Calculated properties

crystal & symmetry & case & functional & remark & result & experiment \\
\hline
Sr2PbSnO6 & C2/m & - & DFT (PBE) & - & formation energy -2.0 eV per atom & - \\
manganite (HMnO$_{2}$) & - & - & r2SCAN meta-GGA & - & lattice constant a 5.276 Å; lattice constant b 5.253 Å; lattice constant c 5.317 Å; density 4.347 g/cm³; mean distance to the nearest neighbour 1.372 Å; β of the conventional cell 114.2 ° & a = 5.3, b = 5.278, c = 5.307 Å (on the paper's own axes), density 4.3 g/cm³ (monoclinic, 298 K) \\
cubic MgCdIn$_{4}$O$_{8}$ (magnesium cadmium indium oxide) & No. 216 & at the lattice parameters of MgCdGa$_{4}$O$_{8}$ & DFT (PBE) & - & mean distance to the nearest neighbour 1.998 Å; mean distance from the In site to its 6 nearest neighbours 2.098 Å & - \\
monoclinic SnSi$_{3}$CGe$_{3}$ & No. 8 & +1.5% equibiaxial strain in (010), other strain components zero & GFN1-xTB (tight binding) & - & density of states within about 0.2 eV of the Fermi level 0.118 states/eV per atom; energy relative to the unstrained cell 5.010 meV/atom; mean in-plane stress, positive in tension 2.521 GPa & - \\
Hf3CrC2N2 & P4mm & - & DFT (PBE) & - & magnetic moment 0.3 μB per atom & - \\
rhombohedral GaAl$_{4}$P$_{4}$As & No. 160 & P = 4 GPa & r2SCAN meta-GGA & - & electron effective mass 0.32 electron masses & - \\
beta-tin(IV) nitride & - & - & DFT (PBEsol) & - & shear modulus (Hill average) 31.33 GPa; Young's modulus (Hill average) 86.16 GPa; elastic constant C11 142.9 GPa; elastic constant C12 108.8 GPa; elastic constant C13 71.50 GPa; elastic constant C33 257.1 GPa & Sn3N4 (γ, spinel, Fd-3m): shear modulus 64 GPa (nanoindentation) \\
trigonal CuBiNF & No. 156 & - & PBE+D3(BJ) & - & density of states within about 0.2 eV of the Fermi level 0.627 states/eV per atom; mean Fermi velocity 4.075 10⁵ m/s & - \\
ZrSSe & - & two-dimensional crystal, at the lattice parameters of SnSSe & DFT (PBE) & - & theoretical band gap 0.8 eV & - \\
Ba3Ti2NbO9 & Cmmm & - & RPBE & - & formation energy -3.0 eV per atom & - \\
cubic VCoSi (vanadium cobalt silicide) & No. 216 & (001) biaxial strain, ε = +3% & r2SCAN meta-GGA & doubtful & static dielectric constant 42 & - \\
H$_2$KLiS$_2$ & P$\bar{4}$m2 & - & PBE+D3(BJ) & - & electron effective mass 0.44 electron masses & - \\
monoclinic SnWS$_{5}$ (tin tungsten sulfide) & No. 5 & - & WC & doubtful: the gap is so narrow that the bands may be inverted & hole mass (harmonic mean over directions) 0.224 m_e & - \\
orthorhombic Cr$_{3}$AlB$_{4}$ (chromium aluminum boride) & No. 47 & -1.5% uniaxial deformation along [010] & DFT (PBEsol) & - & density of states within about 0.2 eV of the Fermi level 0.479 states/eV per atom; energy relative to the unstrained cell 3.210 meV/atom; uniaxial stress, positive in tension -7.960 GPa & - \\
cubic nickel(II) chromite & No. 227 & -2.25% uniaxial deformation along [001] & rigid-ion Morse (force field) & - & energy relative to the unstrained cell 2.316 meV/atom; uniaxial stress, positive in tension -2.999 GPa & - \\
LuYAl2O6 & I-42m & - & DFT (PBE) & - & theoretical smallest direct gap 3.881 eV & - \\